ordered SrS0.75Se0.25 (P4/mmm), 0.5 GPa by MACE-MPA-0+D3(BJ) (machine-learned potential) -> cell volume per atom 27.4 Å³ per atom
TiHfSi2O8 (I-4m2) by DFT-HSE06 -> calculated energy band gap 4.24 eV
Cd2BeS3 (P3m1) by DFT (LDA) -> calculated energy band gap 1.23 eV
PdAuSb (P213) by DFT-PBEsol (remark: doubtful) -> electronic density of states near the Fermi level (within about 0.4 eV) 0.418 states/eV per atom
BaSi (barium monosilicide) (Cmcm) by optB88-vdW (remark: doubtful) -> average vF 3.290 10⁵ m/s
Sn2As2Te5 (P-3m1) by rVV10 -> cell volume per atom 31.3 Å³ per atom
RhSrGe2Si (I4mm) by SevenNet-0 (machine-learned potential) -> arithmetic mean of the Voigt and Reuss shear moduli 17.42 GPa, isotropic Young's modulus in the Voigt–Reuss–Hill (VRH) scheme 49.10 GPa, C11 104.0 GPa, C12 70.94 GPa, C13 88.54 GPa, C33 132.2 GPa
Nb3Ta (Fm-3m) by DFT-r2SCAN -> bulk resistivity at room temperature 18.2 μΩ-cm
InB3SbAs3 (Pm) by HISS (remark: doubtful) -> calculated energy band gap 0.50 eV
ordered ZnTe0.5Se0.5 (Cm), biaxially strained by +2.4% in the (001) plane by DFT-HSE06 -> calculated direct gap Eg,dir 2.114 eV; vs measured: unstrained ZnTe0.5Se0.5 (alloy, F-43m): band gap 2.3 eV
epsilon-iron monosilicide (P213) by PBEsol+SOC (remark: doubtful: the gap is so narrow that the bands may be crossed or inverted) -> calculated direct gap Eg,dir 0.136 eV; vs measured: smallest direct gap 0.08 eV (single crystal, 4.2 K, infrared reflectivity and THz spectroscopy)
Al3Zn2Mg (Cmmm) by DFT-PBEsol -> formation enthalpy 0.02 eV atom⁻¹
Zn3SSe2 (Immm) by DFT-r2SCAN -> ρ 5.961 g/cm³, mean nearest-neighbour (NN) spacing 2.572 Å, a 3.687 Å, unit-cell edge length b 5.244 Å, c-axis length 11.13 Å, mean Zn-site bond distance (CN = 6) 2.619 Å
ZrGeO4 (zirconium germanate) (I41/a), biaxially strained by +1.6% in the (100) plane by DFT-HSE06 (remark: without LO-TO splitting) -> ω_max(Γ) 795 1/cm; vs measured: unstrained ZrGeO4 (I41/a): highest zone-centre phonon 802 cm⁻¹ (powder, Raman spectroscopy)
Cd3Hg2Se5 (I-4m2), +2% uniaxial strain along [100], other dimensions held by HSE12 -> calculated energy band gap 0.92 eV
Cu2ScSi2 (I4/mmm) by vdW-DF2 -> electronic density of states near the Fermi level (within about 0.2 eV) 0.250 states/eV per atom